Experimentally, AcBr3 (P63/m) has a volume of 33.06 Å³/atom (diffraction).
Task: estimate the self-consistent phonons (a learned potential corrected by PBEsol, on DFT's structure as the potential relaxed it when warm) result for the actinium bromide AcBr₃ [P6₃/m, #176].
Answer: volume per atom at room temperature (SCPH, PBEsol-corrected ML potential) 33.15 Å^3/atom and degree of anharmonicity σ at room temperature from SCPH, as relaxed with a machine-learning potential corrected to PBEsol 0.26